Calculated properties

BaSrZrTiO6 (space group Pmm2), +1.5% biaxial strain in the (001) plane
functional: PBEsol
cell volume per atom: 13.7 Å^3/atom

Te-I, (0001) plane strained biaxially by +2%
functional: r2SCAN+D4
cell volume per atom: 35.6 Å^3/atom
measured: unstrained Te (P3121): volume 34.00 Å³/atom (diffraction)

senarmontite (Sb$_2$O$_3$), (001) plane strained biaxially by +1%
functional: r2SCAN+D3(BJ)
cell volume per atom: 17.1 Å^3/atom
measured: unstrained Sb2O3 (Fd-3m): volume 17.17 Å³/atom (diffraction)

zincblende MgS
functional: r2SCAN
cell volume per atom: 22.7 Å^3/atom
measured: MgS (Fm-3m): volume 17.61 Å³/atom (diffraction)